When CaLaRh2 [Fm-3m] is calculated with HSE06 (remark: without LO-TO splitting), the top optical phonon is 208 cm-1. We ran HSE06 on SrAgI2Br [C2] and found that its calculated band gap is 3.6 eV. We ran HSE06 on K3Sc3SeS2Te3 [Cm] (remark: doubtful: it includes the strain energy of another functional's geometry) and found that its energy of mixing from KScSeTe and KScSTe in the R3m structure is 0.705 meV/atom. We ran SG4 on In2GeTe [I-42d] ((001)-plane biaxial strain: -1.6%) and found that its lowest optical phonon at the zone centre (negative if imaginary) is 32.30 cm⁻¹. We ran PET-OMat-S (machine-learned potential) on Pd5AgS [P4/mmm] and found that its energy of formation is -0.1 eV/atom. When Nb6Mo [C2/m] is calculated with HSE06, the volume is 17 Å³/atom. We ran r2SCAN on Ni2SiO4 [Fd-3m] and found that its largest spin moment on one atom is 1.683 μB. Measurements on Ni2SiO4 (Pnma) find an ordered moment of 2.03 μB (for Ni, 2 K, neutron powder diffraction). When PbSbNO2 [Ima2] is calculated with revPBE0, the calculated band gap is 1.2 eV.